DFT results

With revTPSS, we obtain for Ba2MgH6 (No. 164) a calculated smallest direct gap of 3.535 eV. With HISS, we obtain for wurtzite GaSb a calculated smallest direct gap of 0.923 eV. As measured, GaSb (P63mc) has a band gap of 0.84 eV (nanostructure, monochromated valence EELS onset). With DD-r²SCANH, we obtain for ScInN2 (No. 141) a calculated smallest direct gap of 2.800 eV. Calculations on orthorhombic AgCNS (No. 58) with M05-2X yield a calculated smallest direct gap of 6.101 eV. With r²SCAN+rVV10, we obtain for YSc2In3N6 (P-3m1) a calculated smallest direct gap of 1.495 eV. With HSE06 hybrid DFT, we obtain for KTlCu4Nb2S8 (No. 6) (ε_biax = +1% in the (100) plane) a calculated smallest direct gap of 2.500 eV. Calculations on RbNaMgO2 (C2/c) with HSE12 yield a calculated smallest direct gap of 4.719 eV. With HSE06 hybrid DFT, we obtain for delafossite AgAlO2 (R-3m) (at 6 GPa) a calculated smallest direct gap of 4.151 eV. With DD-RSH-CAM, we obtain for ScCu2YO4 (No. 164) (fixed ScCu2InO4 cell) a calculated smallest direct gap of 4.858 eV. Calculations on ScY2AlN4 (No. 82) with HSE06 hybrid DFT yield a calculated smallest direct gap of 3.341 eV. Calculations on Cs2RbRhF6 (No. 148) ([11-20], [0001] shear strain component = +1.5%) with HSE06 hybrid DFT yield a calculated smallest direct gap of 4.724 eV. With HSE06 hybrid DFT, we obtain for Bi4Se3O4 (No. 38) (ε_biax = -1.2% in the (010) plane) a calculated smallest direct gap of 1.744 eV, an energy relative to the unstrained cell of 2.156 meV/atom and a mean in-plane stress, positive in tension of -1.484 GPa. With HSE06 hybrid DFT, we obtain for Li3VS3Se (R3m) a calculated smallest direct gap of 3.158 eV. Calculations on CuHg2BS4 (No. 82) (-0.75% strain applied along the [100] axis) with HSE06 hybrid DFT yield a calculated smallest direct gap of 1.328 eV, an energy relative to the unstrained cell of 0.209 meV/atom and a uniaxial stress, positive in tension of -0.471 GPa. With evGW0@r²SCAN, we obtain for Mg2CdZnTe4 (No. 25) ([010], [100] shear strain component = +3.38%) a calculated smallest direct gap of 2.798 eV. Calculations on sudovikovite (PtSe2) (fixed CrSe2 cell) with HLE17 yield a calculated smallest direct gap of 0.698 eV. With HSE06 hybrid DFT, we obtain for LaCdAsO (No. 129) a calculated smallest direct gap of 1.826 eV. With evGW@r²SCAN, we obtain for AlGa3Se4Te2 (Cm) a calculated smallest direct gap of 2.359 eV. With HSE06 hybrid DFT, we obtain for CsLiGeF6 (No. 149) (fixed RbLiGeF6 cell) a calculated smallest direct gap of 8.553 eV. Calculations on Sr2TaNbO7 (Cm) (-4.5% biaxial strain in the (001) plane, other dimensions held) with B1WC yield a calculated smallest direct gap of 5.812 eV. With DFT-LDA, we obtain for Ca3MgPSbI2 (No. 6) (fixed Ca3MgPAsI2 cell) a calculated smallest direct gap of 0.736 eV. With WC, we obtain for Ca2In3GaTe8 (No. 6) (biaxially strained by +3.6% in the (010) plane, cell otherwise fixed) a calculated smallest direct gap of 1.020 eV. Calculations on Au2SiTe3 (No. 36) with r²SCAN+D3(BJ) yield a calculated smallest direct gap of 1.231 eV. Calculations on NaICl2 (No. 15) (ε_biax = +2% in the (001) plane) with WC yield a calculated smallest direct gap of 1.567 eV. With evGW@r²SCAN, we obtain for GeSi3 (No. 63) (ε_biax = -1.5% in the (001) plane) a calculated smallest direct gap of 0.970 eV. Calculations on Mg2Cd3ZnTe6 (P-4m2) with vdW-DF3-opt1 yield a calculated smallest direct gap of 1.192 eV. Calculations on NaF2H (P63/mmc) with HSE06 hybrid DFT yield a calculated smallest direct gap of 9.235 eV. With HSE06 hybrid DFT, we obtain for Sr2Ag2AsPO8 (Amm2) a calculated smallest direct gap of 4.202 eV. With r²SCAN0, we obtain for Cd2Mg3ZnO6 (P1) a calculated smallest direct gap of 3.826 eV. With DSH, we obtain for AsSeCl (No. 156) (external pressure of 2 GPa) a calculated smallest direct gap of 1.692 eV. With TASK, we obtain for FrTl2NbS4 (No. 121) (+1.6% strain applied along the [110] axis) a calculated smallest direct gap of 3.355 eV. With HISS, we obtain for CuHg2GaS4 (No. 82) a calculated smallest direct gap of 1.581 eV and a hole mass (harmonic mean over directions) of 0.356 m_e.